Within GGA-PBEsol, an isolated sheet of GeSnS2Se2 (uniaxially strained by -1.2% along a shortest lattice vector) is found to have an IP of 5.77 eV.
Within PET-MAD-S 1.6 (machine-learned potential), YBi2 in Cmce is found to have a ΔH_f of -0.67 eV/atom.
Within PBE0, SiO2 in P42/mnm (on the lattice of GeO2) is found to have a calculated lowest direct bandgap of 5.077 eV.
Within LDA, the scandium indium aluminum nitride ScInAlN3 in Imm2, orthorhombic (remark: doubtful: it includes the strain energy of another functional's geometry) is found to have a ΔH_f of -1.40 eV/atom.
Within PET-OMat-S (machine-learned potential), KNi2PBr in I4mm (at 2 GPa) is found to have a cell volume per atom of 19.3 Å3/atom.
antiperovskite Fe3NiN (under 6 GPa) was studied in GGA-PBEsol (remark: doubtful), where its DOS at the Fermi level equals 1.317 states/eV per atom.
the lead zirconium tin oxide Pb2ZrSnO6 in Cm, monoclinic was studied in GGA-PBE, where its ⟨d⟩ from the Sn site to its 4 NNs equals 2.071 Å.
Within GGA-PBEsol, the indium gallium phosphide In2GaP3 in Imm2, orthorhombic is found to have a hole effective mass m_h* harmonically averaged over directions of 0.146 m0.
ordered Si0.25Ge0.75 in P3m1, trigonal ((0001) biaxial strain, ε = +1%) was studied in GGA-PBEsol, where its unit-cell parameter a equals 3.987 Å, its cell parameter along the c axis equals 19.48 Å, its density ρ equals 4.569 g cm⁻³, its mean nearest-neighbour distance equals 2.428 Å, its minimum first-shell distance around Ge equals 2.411 Å and its largest Ge–ligand distance in the first coordination shell equals 2.470 Å.
Within GGA-PBEsol, the hafnium zirconium titanium oxide Hf2ZrTiO8 in C222, orthorhombic ((001) biaxial strain, ε = +1%) (remark: doubtful) is found to have a hole effective mass m_h* harmonically averaged over directions of 2.535 m0.
Within GFN1-xTB (tight binding), wurtzite BeTe is found to have a bulk modulus K of 88 GPa. As measured, BeTe (zinc blende (B3), F-43m) has a bulk modulus of 66.8 GPa (powder, 300 K).
MgYAuIn intermetallic in F-43m, cubic was studied in LAK, where its calculated band gap equals 0.00 eV.
Within GGA-PBE, the manganese selenide MnSe in P63mc, hexagonal (remark: not the ground state) is found to have a cell volume per atom of 26.2 Å3/atom. Measurements on MnSe (P63mc) find a volume of 24.70 Å³/atom (diffraction).
Within SevenNet-l3i5+D3(BJ) (machine-learned potential), the hafnium zirconium selenide HfZr2Se6 in C2/m, monoclinic (+0.8% uniaxial deformation along [100]) is found to have a strain-induced change in total energy of 0.395 meV atom⁻¹ and a uniaxial stress (tension positive) of 0.643 GPa.
Within GGA-PBE, K2ReCl3Br3 in R3m, rhombohedral is found to have a cell volume per atom of 31.2 Å3/atom.
the barium strontium niobium oxide BaSr2Nb3O9 in P4/mmm, tetragonal ((110) biaxial strain, ε = +1.6%) was studied in GGA-PBEsol (remark: doubtful), where its strain-induced change in total energy equals 6.040 meV atom⁻¹.